Compound	Symmetry	System	measured	Functional	Remark	Result
Na2HfCr3O8	R-3m	-	-	r2SCAN	-	calculated k-mesh bandgap (can be wider than the actual bandgap, values under 0.1 eV given as 0) 0.00 eV
AlGaO6Sc2	R3	on the lattice of Sc2InAlO6	-	SevenNet-0 (machine-learned potential)	-	G_VRH 54.58 GPa; VRH Young's modulus 140.7 GPa; c11 247.0 GPa; c12 102.3 GPa; c13 38.94 GPa; c33 177.7 GPa
PbSeTeZn	P3m1	-	-	r2SCAN	-	mean atomic volume 32.8 Å³/atom
Ba2Fe3O5	P2/m	-	-	PBE+U	-	mean atomic volume 16.2 Å³/atom
CuTa	P-6m2	-	-	SCAN	-	ΔEf 0.26 eV atom⁻¹
C4NbW3	Imm2	+1.5% biaxial strain in the (100) plane	-	PBE	-	unit-cell edge length a 2.921 angstrom; cell length b 11.61 angstrom; lattice constant c 5.198 angstrom; mass density 13.05 g cm⁻³; mean NN distance 2.224 angstrom; shortest C–X distance (X in the first shell) 2.210 angstrom
BGaSbTi6	P-6	+1% uniaxial strain along [0001]	-	LDA	-	electronic DOS in a window of about ±0.2 eV centered on the Fermi energy 0.709 states/eV per atom
Cu2GdLaO4	C2/m	-	-	PBE	-	ΔEf -2.34 eV atom⁻¹
GeSSe	-	sheet, +2% biaxial strain in its plane	-	PBEsol	-	minimum optical phonon frequency ω_min at the Γ point (imaginary modes negative) 132.3 cm-1
BST50 (BaSrTi2O6)	Amm2	-3% uniaxial strain along [001]	Ba0.5Sr0.5TiO3 (alloy, Pm-3m): optical gap 3.2 eV (film, spin-coated at 8000 rpm on Si, annealed at 850 C, Tauc plot from reflectance)	r2SCAN	-	calculated electronic band gap 2.19 eV
GeIrRuSi	Pmn2_1	-	-	WC	-	electronic DOS in a window of about ±0.2 eV centered on the Fermi energy 0.316 states/eV per atom
lithium (Li)	Fm-3m	-	Li (bcc, Im-3m): Young's modulus 11.7 GPa, Poisson's ratio 0.36; Li (phase not stated): shear modulus 4.2 GPa (83 K, low reliability)	PET-OMat-S (machine-learned potential)	-	G_VRH 6.27 GPa; VRH Young's modulus 16.54 GPa; E − E_bcc -1.23 meV per atom; νH 0.320
Al4As6Ga3N	R3m	-	-	PET-OMAD-S+D3(BJ) (machine-learned potential)	without LO-TO splitting	maximum zone-center phonon frequency (no LO-TO splitting) 589 cm-1
BFeMo	Fmmm	-	-	r2SCAN	-	electronic DOS in a window of about ±0.4 eV centered on the Fermi energy 0.530 states/eV per atom; maximum spin magnetic moment on a single atom 2.570 μB
zinc tungstate (ZnWO4)	P2/c	+2% uniaxial strain along [010]	-	PBE0@PBE	-	calculated electronic band gap 5.31 eV
MoReSe8W2	P3m1	at 4 GPa	-	PBE+D3(BJ)	-	ΔV/V0 -5.955 %
CuAu-ordered AsGa2P	-	-	-	PBE	-	minimum optical phonon frequency ω_min at the Γ point (imaginary modes negative) 85.34 cm-1
BaHfO6SrZr	P4/nmm	+1.5% shear strain between [001] and [110]	-	PBE0@PBE	-	calculated smallest valence-to-conduction band gap at the same k-point 5.924 eV
Na2NbO6Ta	R3	+1.5% biaxial strain in the (0001) plane	-	SevenNet-0+D3(BJ) (machine-learned potential)	without LO-TO splitting	maximum zone-center phonon frequency (no LO-TO splitting) 905 cm-1
EuN2Sn	P3m1	+1.6% biaxial strain in the (0001) plane	-	PBE	-	unit-cell edge length a 3.815 angstrom; lattice constant c 5.897 angstrom; mass density 6.671 g cm⁻³; mean NN distance 2.181 angstrom; shortest N–X distance (X in the first shell) 2.058 angstrom; longest N–X distance (X = first-shell neighbor) 2.506 angstrom
gallium arsenide (GaAs)	P6_3mc	on the lattice of InAs	-	revPBE	-	minimum optical phonon frequency ω_min at the Γ point (imaginary modes negative) 57.65 cm-1
Bi4SnTe7	P-3m1	+3.6% biaxial strain in the (0001) plane, other dimensions held	-	rev-vdW-DF2	-	ΔE vs. the undeformed cell 22.39 meV per atom; mean in-plane normal stress in the tension-positive convention 2.683 GPa
beta-brass (CuZn)	Pm-3m	-	bulk modulus 116.2 GPa (from measured elastic constants)	PBEsol	-	bulk modulus B 138 GPa
PbSiC2	P3m1	-	-	r2SCAN	-	electron band mass 0.15 m_0
Bi4Se3Te	R-3m	-	-	GFN1-xTB (tight binding)	-	mean atomic volume 25.9 Å³/atom
HfN3NbZr	P3m1	-	-	PET-MAD-S 1.6 (machine-learned potential)	-	c44 162.0 GPa
AsMoSi	P4/nmm	-	-	r2SCAN	-	ΔEf -0.25 eV atom⁻¹
CaZnO2	P3m1	-	-	HSE06@PBE	-	calculated smallest valence-to-conduction band gap at the same k-point 3.320 eV
Ga2LiPd	Fm-3m	+2.4% biaxial strain in the (001) plane, other dimensions held	-	r2SCAN	without LO-TO splitting	maximum zone-center phonon frequency (no LO-TO splitting) 333 cm-1
GaInSe2	-	sheet	-	SevenNet-0 (machine-learned potential)	-	average in-plane Young's modulus Y2D 40.35 N/m
tantalum pentoxide (Ta2O5)	C2/m	-	Ta2O5 (phase not stated): band gap 4.2 eV (300 K)	PBEsol	doubtful: it relaxed to a cell whose proportions differ from the given one's by over 8%	calculated electronic band gap 3.01 eV
rhombohedral bismuth ferrite	R3c	+1.2% biaxial strain in the (0001) plane	-	PET-OMat-S (machine-learned potential)	-	ΔE vs. the undeformed cell 3.338 meV per atom; mean in-plane normal stress in the tension-positive convention 3.403 GPa